Simulation summary

Q: What does r2SCAN give for K4CdBi2 (R-3m)?
A: The heat of formation is -0.49 eV atom⁻¹.

Task: estimate the r²SCAN+SOC result for orthorhombic Cd2ZnS2Te (Imm2, orthorhombic) (remark: doubtful: it includes the strain energy of another functional's geometry).
Answer: heat of formation -0.72 eV atom⁻¹

Task: estimate the r2SCAN result for Ti2MoAu (P4/mmm).
Answer: heat of formation -0.38 eV atom⁻¹

Task: estimate the optB88-vdW result for tetragonal Mn2Ni4Au2N (I4/mmm, tetragonal) (remark: not the ground state; doubtful: it includes the strain energy of another functional's geometry).
Answer: heat of formation -0.11 eV atom⁻¹

Task: estimate the r²SCAN+rVV10 result for monoclinic Pt2NiCu3 (C2/m, monoclinic).
Answer: heat of formation -0.12 eV atom⁻¹

Q: What does PBEsol give for rhombohedral MnScBiFeO6 (R3, rhombohedral)?
A: The heat of formation is -1.92 eV atom⁻¹.

Q: What does LDA give for a sheet of ZrS2I2 (P-1) (1 layer) (remark: doubtful: it includes the strain energy of another functional's geometry)?
A: The heat of formation is -1.28 eV atom⁻¹.

Task: estimate the mBEEF result for rhombohedral Eu2IrPt3 (R-3m, rhombohedral) (remark: doubtful: it includes the strain energy of another functional's geometry).
Answer: heat of formation -0.91 eV atom⁻¹

Q: What does SevenNet-0 (machine-learned potential) give for hexagonal Mg4Pt2GaGe (P-6m2, hexagonal)?
A: The heat of formation is -0.61 eV atom⁻¹.

Task: estimate the PBEsol result for orthorhombic Y2FeNiGe4 (Amm2, orthorhombic).
Answer: heat of formation -0.68 eV atom⁻¹

Task: estimate the LDA result for MoO2 (Fm-3m) (remark: doubtful: it includes the strain energy of another functional's geometry).
Answer: heat of formation -1.96 eV atom⁻¹
In experiments on MoO2 (P21/c), the formation enthalpy is -588.9 kJ/mol (298 K).

Task: estimate the SCAN result for tetragonal CaGeO3 (I4/mcm, tetragonal) (remark: doubtful: it includes the strain energy of another functional's geometry).
Answer: heat of formation -2.52 eV atom⁻¹
As measured, CaGeO3 (P-1) has a formation enthalpy of -1280 kJ/mol (298 K, thermochemical tables).

Q: What does LDA give for tetragonal LiCdPSe4 (I-4, tetragonal) (remark: doubtful: it includes the strain energy of another functional's geometry)?
A: The heat of formation is -0.41 eV atom⁻¹.

Task: estimate the r2SCAN result for tetragonal VO2 (I4/m, tetragonal).
Answer: heat of formation -2.57 eV atom⁻¹
Experiment gives VO2 (P21/c) a formation enthalpy of -714.1 kJ/mol (298 K).

Q: What does LDA give for monoclinic TaWReS6 (Cm, monoclinic) (remark: doubtful: it includes the strain energy of another functional's geometry)?
A: The heat of formation is -1.03 eV atom⁻¹.

Q: What does PBEsol give for tetragonal YSc4 (I4/m, tetragonal)?
A: The heat of formation is 0.06 eV atom⁻¹.